Simulation summary

According to HSE12, ordered Hf0.5Zr0.5NiSiGe in #25 (1:1 superlattice) has a calculated E_gap of 0.00 eV.
At the GGA-PBEsol level, ScHf2P in #63 shows an E_form of -0.81 eV/atom.
At the GGA-PBEsol level, ZrNiCuAl in #164 shows an E_form of -0.52 eV/atom.
At the r²SCAN level, Zr6GeBi2 in P-6 shows an E_form of -0.49 eV/atom.
According to PET-MAD-S 1.6 (machine-learned potential), ordered Mo1.5W1.5Ge in #155 (1:1 superlattice) has a Voigt–Reuss–Hill shear modulus of 122.6 GPa, a Hill Young's modulus EH of 310.2 GPa, a maximum zone-centre vibrational frequency of the computational cell of 251.5 cm⁻¹, a νH of 0.266, an isotropic aggregate VP of 5.334 km s⁻¹ and a vt (polycrystal) of 3.014 km s⁻¹.
According to mBEEF, Pd3Ag2Sb in #65 has a D(E) averaged from about 0.4 eV below to about 0.4 eV above EF of 0.392 states/eV per atom.
According to r²SCAN, TaNb in R-3m has an E_form of 0.11 eV/atom.
At the optB88-vdW level, a freestanding sheet of Sb2SSe2 (bilayer, 180° twist, Se on top of Se) shows a calculated direct band gap of 0.651 eV.
According to HSE06, BeHgSiGeAs4 in #82 (1:1 superlattice) has an E_form of -0.14 eV/atom.
At the vdW-DF2 level, Ni2Sn2Al in P-3m1 shows a D(E) averaged from about 0.4 eV below to about 0.4 eV above EF of 0.484 states/eV per atom.
At the r²SCAN level, ZrTiGe2O8 in P2/c (2 + 2 superlattice) shows a volume per atom of 11.2 Å³ per atom.
At the r2SCAN+SOC level, Sc4Au2TlCd in #123 (1:1 superlattice) shows a volume per atom of 20.8 Å³ per atom.
At the TASK level, Rb2CuAuC4 in #123 (1:1 superlattice) shows an electron effective mass m* of 0.44 mₑ.
At the PET-MAD-S 1.6 (machine-learned potential) level, TaNb2Si2 in #127 shows an E_form of -0.71 eV/atom.
At the MACE-MPA-0+D3(BJ) (machine-learned potential) level, LiLa2AuO2Te2 in P-4m2 shows an E_form of -2.19 eV/atom.
At the r²SCAN level, MnCo2Sn in Fm-3m shows a volume per atom of 13.2 Å³ per atom. Measurements on it find a volume of 13.57 Å³/atom (diffraction).